Simulation summary

| formula | symmetry | system | functional | result | expt. |
|---|---|---|---|---|---|
| Ba3CaTa2O9 | No. 164 | +1.5% shear strain between [1-100] and [11-20] | hybrid DFT (HSE06) | theoretical smallest direct gap 4.979 eV | - |
| Sc2Se3 | No. 12 | - | r²SCANh | theoretical smallest direct gap 1.825 eV | Sc2Se3 (Fddd): band gap = 2.13 eV |
| Na3P | P6/mmm | - | WC | theoretical smallest direct gap 0.246 eV | - |
| Ag3PS4 | No. 31 | +1.5% biaxial strain in the (001) plane | hybrid DFT (HSE06) | theoretical smallest direct gap 2.187 eV; energy relative to the unstrained cell 2.229 meV/atom; mean in-plane stress, positive in tension 1.090 GPa | unstrained Ag3PS4 (Pmn21): optical gap = 2.43 eV (at room temperature, by diffuse reflectance) |
| wurtzite MgTe | No. 186 | +3% biaxial strain in the (0001) plane | DFT-LDA | theoretical smallest direct gap 2.107 eV | unstrained MgTe (β, wurtzite, P63mc): band gap = 3.49 eV (direct) |
| MgPb5SSe5 | No. 10 | - | mTASK | theoretical smallest direct gap 1.485 eV | - |
| ordered Sc0.5In0.5N | No. 160 | - | hybrid DFT (HSE06) | theoretical smallest direct gap 1.938 eV | - |
| CaPbF6 | Fm-3m | at 2 GPa | GW (G0W0@r²SCAN) | theoretical smallest direct gap 7.712 eV | - |
| BeO | P42/mnm | - | WC | theoretical smallest direct gap 7.107 eV | BeO (P63mc): band gap = 10.6 eV |
| Mg2Cd3SeTe4 | No. 160 | +2.4% biaxial strain in the (10-10) plane | DFT (r2SCAN) | theoretical smallest direct gap 0.903 eV | - |
| KLiCu2Br4 | No. 23 | - | DFT (r2SCAN) | theoretical smallest direct gap 3.026 eV | - |
| BaAgSbSe3 | No. 11 | - | DFT-LDA | theoretical smallest direct gap 0.564 eV | - |